First-principles data

Crystal & Symmetry & Case & Theory & Remark & Result & measured \\
\hline
CsCl-type cesium iodide & - & - & r²SCAN & - & magnetization M 0.00 μ_B/atom & - \\
Rb$_{3}$AsS$_{4}$ (rubidium tetrathioarsenate) & I-43m & - & derived from AFQMC on cohesion (with the RPA's size correction) & - & electron correlation contribution to the cohesive energy 1.39 eV/atom & - \\
In3GaSb4 & I-42m & - & HSE06 & - & calculated band gap E$_{g}$ 0.43 eV & - \\
V$_{3}$Ti$_{2}$C$_{4}$ & C2/m & - & r²SCAN & - & formation energy -0.75 eV/atom & - \\
β-GaCo & - & without spin polarization & r²SCAN & - & volume per atom 11.5 Å^3/atom & GaCo (Pm-3m): volume = 11.92 Å³/atom (diffraction) \\
AlIn$_{2}$Sb$_{3}$ & I-4m2 & - & the RPA on the bulk modulus (on r²SCAN's orbitals) & - & B$_{RPA}$ 51.1 GPa & - \\
Ba$_{3}$SiO$_{5}$ (tribarium silicate) & I4/mcm & gap: HSE06, wavelength: 589, thickness: 500 & r²SCAN with independent particles and HSE06's gap, where absorption reaches 1 per μm & 0.51 eV above the gap & threshold energy hν for an absorption coefficient of 1 per micron 5.55 eV & - \\
ZrSn2O6 & P-31m & - & r²SCAN & - & mass density 6.41 g cm⁻³; energy above the lowest-energy combination of other phases 99 meV/atom; energy of cohesion 5.64 eV/atom & - \\
Ni$_{5}$Mn$_{3}$ & Cmmm & - & r²SCAN+rVV10 & - & mass density 8.38 g cm⁻³; energy above the lowest-energy combination of other phases 25 meV/atom; energy of cohesion 4.59 eV/atom; N(E$_{F}$) 0.61 per eV per atom & - \\
CsCl-type FeTi & - & - & the RPA on formation and cohesion (on r²SCAN's orbitals) & from hcp Ti & formation energy in the random phase approximation -0.355 eV/atom & formation enthalpy = -45 kJ/mol (at 298 K, by solution calorimetry) \\
Tl$_{2}$Pd$_{6}$B & P4/mmm & - & derived from r²SCAN and from the RPA on formation and cohesion (on r²SCAN's orbitals) & - & −ΔH$_{f}$/V from the RPA 2.81 kJ/cm³ & - \\
InIr$_{4}$Sc$_{3}$ & R-3m & - & r²SCAN & - & formation energy -0.93 eV/atom & - \\